At the DFT-PBE level, fcc Pt shows a lattice constant a of 3.964 Å. When Pt (Fm-3m) is measured, a = 3.92 Å (cubic).
According to DFT (LDA), ZrGeO4 in Cmmm has a volume of 10.8 Å³/atom. When ZrGeO4 (I41/a) is measured, the volume is 10.41 Å³/atom (diffraction).
At the HSE06@PBE level, the (112̄0) Cs₂SnF₆ surface in No. 164 (film 9.4 angstroms in thickness) shows an electron affinity of 2.35 eV.
According to SevenNet-0 (machine-learned potential), RhIrO₄ in No. 65 has a polycrystalline shear modulus in the Voigt-Reuss-Hill approximation of 73.05 GPa and an E_Hill of 199.6 GPa.
According to MACE-MPA-0 (machine-learned potential), a neutral La vacancy (V_La) (next to 1 N and 3 O) in La₃Al₃N₂O₆ in No. 8 (28-atom supercell, referenced to the pure elements) has a formation energy of 8.21 eV.
At the PET-OMat-S (machine-learned potential) level, Mo₄CoPtNi₂ in No. 123 shows a volume of 13.7 Å³/atom.
According to DFT (LDA), Na₂Se₃ in No. 36 has a CBM effective mass of 0.27 m_e.
At the PET-OMAD-S (machine-learned potential) level, MnP-type IrSi shows a formation enthalpy of -0.73 eV/atom. Measurements on it find a formation enthalpy of -127.6 kJ/mol (powder, high-temperature mixing calorimetry).
At the DFT-PBE level, InMo in No. 221 shows a ρ of 9.618 g/cm³, a mean nearest-neighbour distance of 2.870 Å, an avg. distance from Mo to its 8 NNs of 2.870 Å and an avg. distance from In to its 8 NNs of 2.870 Å.
According to MACE-MPA-0+D3(BJ) (machine-learned potential), a neutral Na vacancy (V_Na) (4-fold site) in Na₃BN₂ in No. 14 (24-atom supercell, referenced to the pure elements) has a formation energy of 1.34 eV.
According to r2SCAN+D4, the (101̄0) ZnAl₂ surface in No. 164 (film 7.3 angstroms in thickness) has a DOS near EF (about ±0.2 eV) of 0.392 states/eV per atom.
According to DFT-PBEsol, a neutral Li vacancy (V_Li) in ferroelectric LiNbO₃ in No. 161 (40-atom supercell, referenced to the pure elements) (remark: doubtful: it includes the strain energy of another functional's geometry) has a formation energy of 5.18 eV.
According to DFT-r2SCAN, the neutral Zn self-interstitial (Znᵢ) in MgCdZnO₃ in No. 8 (36-atom supercell, referenced to the pure elements) has a formation energy of 2.88 eV.
According to DFT-r2SCAN, the (001) pseudobrookite-type MgTi₂O₅ surface (film 15.0 angstroms in thickness) has a mean nearest-neighbour distance of 1.860 Å, a separation of the film's two opposite outermost atomic planes of 13.95 Å and a min. internuclear distance of 1.682 Å.
At the MACE-MPA-0 (machine-learned potential) level, an atomically thin sheet of Bi₃Se₄ in No. 166 (1 layer thick) (remark: doubtful: it includes the strain energy of another functional's geometry) shows a formation enthalpy of -0.35 eV/atom.
At the DFT-PBEsol level, a neutral In vacancy (V_In) in Al₃InP₄ in No. 215 (periodic cell with 32 atoms) shows a mean outward displacement of first-shell atoms from the defect site of -0.184 Å and a largest displacement of a host atom of 0.184 Å.
According to PBE0@PBE, the (11-20) surface of CdZnTe2 in R3m (8.9 Å film) has an electron affinity of 3.02 eV.
At the PBE+D3(BJ) level, the (11-20) surface of wurtzite GaP in P63mc (3.8 Å film) (remark: doubtful: it includes the strain energy of another functional's geometry) shows a surface energy γ of 0.80 J/m2. As measured, GaP (zinc-blende, F-43m) has a surface energy of 1.9 J/m² ((110) face).
According to MACE-MPA-0 (machine-learned potential), a neutral W vacancy (site 1 of 7) in TaW7N8 in Pm (32-atom cell, from the pure elements) has a formation energy of -0.46 eV.
At the RPBE level, a film with its surfaces parallel to the (100) planes of BaHCl (~9 Å thick, outermost Ba replaced by Ca) shows an electron affinity of 1.87 eV.
According to DFT-PBE, In₃Al₃P₃Sb₂As in No. 157 has an incompressibility of 55 GPa.
According to rSCAN, CoTc in No. 123 has a volume of 12.0 Å³/atom.
According to PET-OMat-S (machine-learned potential), Mg₆Sb₂PAs in No. 12 (remark: doubtful: the cell and its end members may not have kept one structure) has a Mg₆P₃As–Mg₆Sb₃As mixing energy (R3̄m endmembers as reference) of -1.797 meV/atom.
At the MS2 level, TiGeSi in No. 43 (remark: doubtful: it includes the strain energy of another functional's geometry) shows a formation enthalpy of -0.46 eV/atom.